First-principles data

Ge3Si5 [Cm], +3% biaxial strain in the (100) plane / DFT (r2SCAN) / cell volume per atom 22.9 Å^3/atom
zinc-blende BP [F-43m] / PET-MAD-S 1.6 (machine-learned potential) / cell volume per atom 11.7 Å^3/atom [measured: volume 11.77 Å³/atom (diffraction)]
Cu [Fm-3m] / EAM (force field) / cell volume per atom 11.8 Å^3/atom [measured: volume 11.79 Å³/atom (293 K, diffraction)]
ordered In0.5Ga0.5N [P3m1], uniaxial [0001] strain of -1.2% / DFT (PBEsol) / cell volume per atom 13.3 Å^3/atom
Cs4TiSnCl12 [P4/mmm] / CHGNet 0.3.0 (machine-learned potential) / cell volume per atom 33.8 Å^3/atom
LaPtSb [P-6m2] / DFT (PBEsol) / cell volume per atom 24.7 Å^3/atom
Fe2OS [R-3m] / vdW-DF (remark: not the ground state) / cell volume per atom 13.1 Å^3/atom
CaHfCu10 [P6/mmm] / PET-OMat-S (machine-learned potential) / cell volume per atom 14.4 Å^3/atom